Simulation summary

According to HSE06, the (001) surface of FeSi-type RuSi (space group P213) (9.5 Å film) has a calculated band gap of 0.00 eV. As measured, bulk RuSi (P213) has a band gap of 0.26 eV (electrical transport).

At the PBEsol level, a sheet of Se4 Sn1 Ta1 shows a calculated band gap of 0.00 eV.

At the HSE06 level, SiGe3O8 (space group C2) shows a calculated band gap of 5.71 eV.

At the HSE06 level, the (110) surface of chalcopyrite ZnSnSb2 (6.8 Å film) shows a calculated band gap of 0.33 eV. Experiment gives bulk ZnSnSb2 (I-42d) a band gap of 0.4 eV.

At the PBE level, Ge1 Hf2 N4 (space group Pm) shows a calculated band gap of 1.49 eV.

At the PBEsol level, HfSi2N4 (space group R3m) shows a calculated band gap of 2.30 eV.

At the rev-vdW-DF2 level, the (100) surface of matlockite-type BaFCl (space group P4/nmm) (6.6 Å film) shows a calculated band gap of 4.51 eV.

According to HSE06, sulvanite-type Cu3NbS4 has a calculated band gap of 2.68 eV.

At the LDA level, the (11-20) surface of As1 Ga1 P1 Tl1 (space group R3m) (6.2 Å film) shows a calculated band gap of 0.38 eV.

According to r²SCAN+SOC, a (010) film of ordered WGe0.5Si1.5 (about 12 Å thick ({110} on the underlying tetragonal axes)) has a calculated band gap of 0.00 eV.

According to HSE06, the (11-20) surface of ordered In0.5Ga0.5N (space group R-3m) (4.7 Å film) has a calculated band gap of 0.00 eV. When In0.5Ga0.5N (alloy, wurtzite, P63mc) is measured, the band gap is 1.75 eV (film, 295 K, optical absorption).

At the PBEsol level, the (110) surface of zincblende GaAs (space group F-43m) (4.0 Å film) shows a calculated band gap of 1.52 eV. When bulk GaAs (F-43m) is measured, the band gap is 1.42 eV (300 K).

According to revPBE, L10 FeNi (space group P4/mmm) has a calculated band gap of 0.00 eV.

At the HSE06 level, W2MoSi6 (space group C222) shows a calculated band gap of 0.37 eV.

At the AM05 level, a (110) film of Fe1 Ti1 (about 12 Å thick) shows a calculated band gap of 0.00 eV.

According to PBE, the (11-20) surface of Fe1 Ru1 Se2 Zr2 (space group R3m) (4.2 Å film) (remark: doubtful: the gap is so narrow that the bands may be crossed or inverted) has a calculated band gap of 0.08 eV.